First-principles data

When Sn7Si2C3 [P3m1] (at 4 GPa) is calculated with r2SCAN, the dilatation ΔV/V is -6.641 %.

We ran PBEsol on BaAg2IrF8 [P2/m] and found that its cell volume per atom is 15.2 Å^3/atom.

When TiNb2 [Cmcm] (under biaxial strain of +2% in the (100) plane) is calculated with PBEsol, the electronic density of states near the Fermi level (within about 0.2 eV) is 1.629 states/eV per atom, the total energy per atom referenced to zero strain is 7.758 meV/atom and the half-trace of the in-plane stress tensor (compression negative) is 3.353 GPa.

When Rb2CuMnCl6 [P-3m1] is calculated with TM, the electronic density of states near the Fermi level (within about 0.2 eV) is 0.780 states/eV per atom, the degree of spin polarisation around E_F is -11.04 % and the max. atomic spin moment m_s is 4.188 μB.

When Cr3Mn4 [I4/mmm] is calculated with PET-OMat-S (machine-learned potential), the frequency of the lowest Γ-point optical mode (negative values denote imaginary frequencies) is 81.72 cm-1.

We ran r2SCAN on calcite-type NiCO3 (remark: not the ground state) and found that its harmonic mean of the directional hole effective masses is 1.719 mₑ and its max. atomic spin moment m_s is 1.704 μB. As measured, it has an ordered moment of 1.9 μB (for Ni, at 4.5 K, by neutron diffraction, on a powder).

We ran WC on NaCuPS4 [I-4] (remark: doubtful: the run may have ended in a false, metastable or unconverged electronic or spin state) and found that its total magnetic moment per atom is 0.00 μB/atom.

We ran PBEsol on Hg3Zn2S5 [I-4m2] (+0.5% axial strain in the [001] direction) and found that its cell volume per atom is 22.8 Å^3/atom.